First-principles data

formula	symmetry	system	method	result	expt.
Sr₂HgN₂ (strontium mercury nitride)	I4/mmm	-	RPBE+D3	theoretical smallest direct gap 0.953 eV	-
ordered Ba₀.₇₅Sr₀.₂₅O	Pm3̄m	-	PBEsol	cell volume per atom 19.8 Å3/atom	-
B₄As₃N	P4̄3m	-	LDA	polycrystalline longitudinal sound velocity 8.559 km/s; polycrystalline shear wave velocity 5.426 km/s; elastic-constant Debye temperature TD 794.1 K	-
sphalerite zinc telluride	-	-	PBEsol on HSE06 bands+SOC	mean mobility of electrons over crystal directions at 300 K 1422 cm2/V·s; μp at 300 K (isotropic average) 166.7 cm2/V·s	electron mobility = 340 cm²/(V s) (298 K), hole mobility = 0.01 m²/(V s), or 100 cm²/(V s) (300 K, p-type)
L12 SnPt₃	-	-1% biaxial strain in the (001) plane	PET-MAD-S 1.6 (machine-learned potential)	energy relative to the unstrained structure 1.467 meV/atom; avg. in-plane stress (+ = tension) -1.574 GPa	-
zinc blende cadmium sulphide	-	-	PET-OMAD-S (machine-learned potential)	Voigt–Reuss–Hill shear modulus 16.51 GPa; polycrystalline Young's modulus (Hill) 45.37 GPa; C11 72.12 GPa; C12 53.97 GPa; C44 24.64 GPa; frequency of the highest optical mode at Γ in the computed cell 279.1 cm⁻¹	CdS (P63mc): Young's modulus = 45 GPa; CdS (hexagonal, P63mc): shear modulus = 15 GPa (polycrystal, 293 K)
galena (lead(II) sulfide)	-	at 3 GPa	r²SCAN	lattice parameter a 5.882 Å; theoretical density 7.808 g/cc; average nearest-neighbor distance 2.941 Å; shortest bond length from Pb to its first coordination sphere 2.941 Å; first-shell Pb bond distance (max.) 2.941 Å; volumetric strain -4.579 %	PbS (cubic, Fm-3m) at ambient pressure: density = 7.61 g/cm³; PbS (rock salt, Fm-3m) at ambient pressure: a = 5.97 Å (298 K)
rock salt lead selenide	Fm3̄m	-	PBEsol	theoretical electronic band gap 0.17 eV	band gap = 0.27 eV (cubic, 300 K)